First-principles data

Crystal & Symmetry & System & Functional & Remark & Result & observed \\
\hline
GeTiO3 & Pm-3m & - & GW (G0W0 from PBE) & - & calculated smallest direct gap 3.341 eV & - \\
WC-type tantalum arsenide & - & - & PBEsol & - & elastic constant C33 378.9 GPa; elastic constant C44 195.3 GPa; Poisson's ratio (Hill average) 0.247; longitudinal speed of sound in a polycrystal 5.232 km/s; transverse speed of sound in a polycrystal 3.032 km/s; elastic Debye temperature 389.1 K & - \\
KLaInTaO6 & P4mm & - & HSEsol & - & calculated smallest direct gap 3.659 eV & - \\
Al₂O₆PbSr & P4/mmm & at 2 gigapascals & PET-MAD-S 1.6 (machine-learned potential) & - & volume 10.4 Å³ per atom & - \\
AgMo & Cmmm & - & PBE & - & volume 16.4 Å³ per atom & - \\
AlBi₂Ga & P4̄m2 & - & PBE & doubtful & elastic constant C44 26.60 GPa; Poisson's ratio (Hill average) 0.261; longitudinal speed of sound in a polycrystal 3.213 km/s; transverse speed of sound in a polycrystal 1.828 km/s; elastic Debye temperature 187.7 K & - \\
AlSn & P3m1 & - & rSCAN & - & volume 22.4 Å³ per atom & - \\
Cd6S3Se2Te & Cm & - & PET-MAD-S 1.6+D3(BJ) (machine-learned potential) & without LO-TO splitting & highest zone-center phonon 288 cm⁻¹ & - \\
Cd8SSe4Te3 & P3m1 & +1% biaxial strain in the (0001) plane, other dimensions held & PBE & - & energy relative to the unstrained cell 1.346 meV/atom; mean in-plane stress, positive in tension 0.901 GPa & - \\
BaLaBiCl8 & C2 & - & vdW-DF-C09 & - & calculated band gap 2.99 eV & - \\
Fe₆GaZn & P2/m & - & PBE & - & density of states within about 0.2 eV of the Fermi level 0.689 states/eV per atom; spin polarisation near the Fermi level -15.40 %; largest spin moment on one atom 2.427 μB & - \\
SeTeZn₂ & P3m1 & - & PBEsol & - & density 5.577 g/cm³; mean distance to the nearest neighbour 2.489 Å; lattice constant a 4.132 Å; lattice constant c 6.792 Å; mean distance from the Zn site to its 4 nearest neighbours 2.538 Å & - \\
MgGeO3 & Cm & - & rigid-ion Morse (force field) & - & volume 10.9 Å³ per atom & MgGeO3 (C2/c): volume 10.88 Å³/atom (293 K, diffraction) \\
AgCu₂Ni & P4mm & - & PBE & - & resistivity times mean free path, ρλ (along c) 9.969 10⁻¹⁶ Ω m² & - \\
Ge₃Pt₄Si & Pm & - & PBE & - & volume 16.5 Å³ per atom & - \\
Si₇Sn₅ & P3m1 & biaxially strained by -0.8% in the (101̄0) plane & GFN1-xTB (tight binding) & - & energy relative to the unstrained cell 1.151 meV/atom; mean in-plane stress, positive in tension -0.893 GPa & - \\
GeSi₂ & I4̄m2 & (001)-plane biaxial strain: +1%, cell clamped out of plane & PBEsol & without LO-TO splitting & highest zone-center phonon 467 cm⁻¹ & - \\
rocksalt aluminum nitride & - & - & PBE & - & volume 8.4 Å³ per atom & AlN (P63mc): volume 10.43 Å³/atom (diffraction) \\
AsCd₂RbS & I4̄m2 & - & PBE+D3(BJ)+U & - & volume 31.8 Å³ per atom & - \\
EuK₁₀Sn₁₂ & I4̄3m & - & PBE+U & - & lattice constant a 12.19 Å & - \\
α-titanium aluminum carbide 312 & - & (0001)-plane biaxial strain: +1.5%, cell clamped out of plane & PBEsol & - & density of states within about 0.4 eV of the Fermi level 0.328 states/eV per atom; energy relative to the unstrained cell 7.521 meV/atom; mean in-plane stress, positive in tension 6.349 GPa & - \\
BiSbSe₄Sn & - & two-dimensional structure & PBE & doubtful & electron affinity 4.98 eV & - \\
GeSi2N4 & Pm & +0.75% biaxial strain in the (100) plane & GFN1-xTB (tight binding) & - & hole mass (harmonic mean over directions) 1.936 m_e; energy relative to the unstrained cell 1.175 meV/atom; mean in-plane stress, positive in tension 2.188 GPa & - \\
AuCu3-type LuPd₃ & - & - & SevenNet-0 (machine-learned potential) & - & formation energy -0.94 eV per atom & - \\
Ge₃Sn₄ & C2/m & at 2 gigapascals & PBE & - & calculated band gap 0.00 eV & - \\
AlB₇P₈ & P6̄m2 & - & PBE+D3(BJ) & - & formation energy 0.14 eV per atom & - \\
rocksalt lanthanum phosphide & - & - & PBE+D3(BJ) & without LO-TO splitting & highest zone-center phonon 182 cm⁻¹ & - \\
Ag₅CuSn₂ & Pmm2 & - & rSCAN & - & density of states within about 0.2 eV of the Fermi level 0.272 states/eV per atom & - \\
C (carbon) & Fd3̄m & - & B3LYP & - & calculated smallest direct gap 7.583 eV & smallest direct gap 7.3 eV (diamond, 298 K) \\
GeSi₇ & Pm & - & PET-MAD-S 1.6 (machine-learned potential) & - & lowest optical phonon at the zone centre (negative if imaginary) 95.76 cm⁻¹ & - \\
Fe2P-type GePd₂ & - & biaxially strained by +3% in the (0001) plane & PBE & - & volume 15.7 Å³ per atom & - \\
tetragonal PbTiO3 & P4mm & -1% biaxial strain in the (001) plane & PBE & - & volume 14.0 Å³ per atom & unstrained PbTiO3 (P4mm): volume 12.63 Å³/atom (diffraction) \\